Computed values

compound & symmetry & system & functional & remark & result & measured \\
\hline
Nb1 O4 W1 & Cmmm & +3.6% (001) biaxial strain & GGA-PBE & - & average volume per atom 12.2 Å^3/atom & - \\
Bi1 Nb1 & I4$_1$md & - & GGA-PBE & - & lowest zone-center optical phonon frequency (negative if imaginary) 81.97 1/cm & - \\
Bi1 K1 O2 & R$\bar{3}$m & constrained to the RbBiO$_2$ lattice & GGA-PBEsol & - & electron effective mass m* 0.34 mₑ & - \\
rhombohedral K$_2$Sn$_2$O$_3$ & R$\bar{3}$m & - & SevenNet-0 (machine-learned potential) & - & lowest zone-center optical phonon frequency (negative if imaginary) -79.25 1/cm & - \\
B3 Ni4 & C2/c & +1% (001) biaxial strain & GGA-PBE & - & average volume per atom 8.6 Å^3/atom & unstrained B3 Ni4 (C2/c): volume 8.52 Å³/atom (diffraction) \\
Hf2SnSiO8 & I-4m2 & +4.5% biaxial strain in the (100) plane, other dimensions held & r²SCAN & - & lowest zone-center optical phonon frequency (negative if imaginary) -32.16 1/cm; average high-frequency dielectric constant 4.071; isotropically averaged refractive index n(λ → ∞) 2.018 & - \\
ordered Sr$_{0.5}$Ca$_{0.5}$TaO$_3$ & I$\bar{4}$2m & +3% (110) biaxial strain & PBE+rVV10L & - & mean density of states in a window of roughly ±0.2 eV centred on E$_F$ 0.274 states/eV per atom & - \\
ordered W$_{0.5}$Mo$_{0.5}$O$_3$ & Imma & - & r²SCAN & - & calculated direct band gap 0.482 eV & - \\
Ge1 Hg1 Ir4 Mn2 & R$\bar{3}$m & ε$_{biax}$ = +3% in the (0001) plane, all other strains zero & GGA-PBEsol & - & calculated band gap E$_g$ 0.00 eV & - \\
ordered AlAs$_{0.5}$P$_{0.5}$ & P2$_1$/m & - & PET-MAD-S 1.6 (machine-learned potential) & - & lowest zone-center optical phonon frequency (negative if imaginary) 54.19 1/cm & - \\
Br6 Cs2 Cu1 P1 & P4/mmm & - & GGA-PBEsol & - & average volume per atom 28.4 Å^3/atom & - \\
ordered W$_{0.25}$Mo$_{0.75}$Te$_2$ & P$\bar{6}$m2 & ε$_{biax}$ = +2.4% in the (0001) plane, all other strains zero & rev-vdW-DF2 & - & total energy per atom referenced to zero strain 13.32 meV/atom; mean biaxial stress (tension positive) 3.426 GPa & - \\
Cd1 Cr1 Se2 & R3m & +2% [11$\bar{2}$0] uniaxial strain & GGA-PBEsol & - & mean density of states in a window of roughly ±0.2 eV centred on E$_F$ 0.539 states/eV per atom; Fermi-surface average of v$_F$ 2.926 10⁵ m/s; degree of spin polarisation around E$_F$ 100 %; maximum atom-resolved spin moment 3.583 μ_B; total energy per atom referenced to zero strain 0.843 meV/atom; uniaxial stress σ (positive in tension) 0.531 GPa & - \\
Co1 Cu5 Ni4 & P$\bar{6}$m2 & -3% (0001) biaxial strain & GGA-PBEsol & - & strain perpendicular to the (0001) plane 1.865 % & - \\
Co1 Fe1 Pt2 & P4/mmm & - & EAM (force field) & - & average volume per atom 12.8 Å^3/atom & - \\
Cd2 O4 Sn1 Zn1 & P4mm & - & GGA-PBE & - & formation energy -0.94 eV per atom & - \\
ordered Cd$_{0.5}$Zn$_{0.5}$S & Ima2 & - & r2SCAN+rVV10 & - & hole effective mass (harmonic mean over directions) 0.408 mₑ & - \\
Ge1 O4 W1 & P4/mmm & - & LDA & - & average volume per atom 9.5 Å^3/atom & - \\
Ag2CoPb & Fm-3m & - & EAM (force field) & not the ground state & lowest zone-center optical phonon frequency (negative if imaginary) 105.5 1/cm & - \\
Ag2 Co1 Sn1 & P4/nmm & sheared by +1.2% between the [001] and [110] axes & PET-OMAD-S (machine-learned potential) & - & total energy per atom referenced to zero strain 0.278 meV/atom; shear stress 0.451 GPa & - \\
O8 Si3 Zr1 & C2 & - & GGA-PBEsol & - & formation energy -2.95 eV per atom & - \\
Cd1 Mg1 S6 Zn4 & R3m & +1% (11$\bar{2}$0) biaxial strain & LDA & - & electron effective mass m* 0.17 mₑ & - \\
LiBiO3 & R-3c & - & SevenNet-0 (machine-learned potential) & without LO-TO splitting & highest Γ-point phonon frequency 573 1/cm & - \\
Ge1 Pb1 S1 Se1 & Pm & constrained to the SnGeSSe lattice & rev-vdW-DF2 & - & mean NN distance 2.643 angstrom; average Pb-site bond length (3 nearest neighbors) 2.830 angstrom & - \\